Calculated properties

Crystal & Space group & System & Functional & Remark & Result & experiment \\
\hline
Mo1 S6 W2 & No. 8 & (001) plane strained biaxially by -1.2% & PBE+D3(BJ) & - & directionally averaged hole effective mass (harmonic mean) 0.618 mₑ; strain energy Es 2.860 meV per atom; mean in-plane stress (negative in compression) -2.090 GPa & - \\
alpha-cristobalite SiO2 & P41212 & +1.2% biaxial strain in the (001) plane & Vashishta (force field) & - & volume per atom 13.8 Å³ per atom & unstrained SiO2 (P41212): volume = 14.27 Å³/atom (diffraction) \\
Al2 Hf1 Mg1 O6 & No. 164 & - & r2SCAN & - & heat of formation -3.17 eV atom⁻¹ & - \\
Bi1 Sb1 Te3 & No. 160 & - & LDA (VWN) & doubtful: the gap is so narrow that the bands may be crossed or inverted & calculated Eg (direct) 0.048 eV & - \\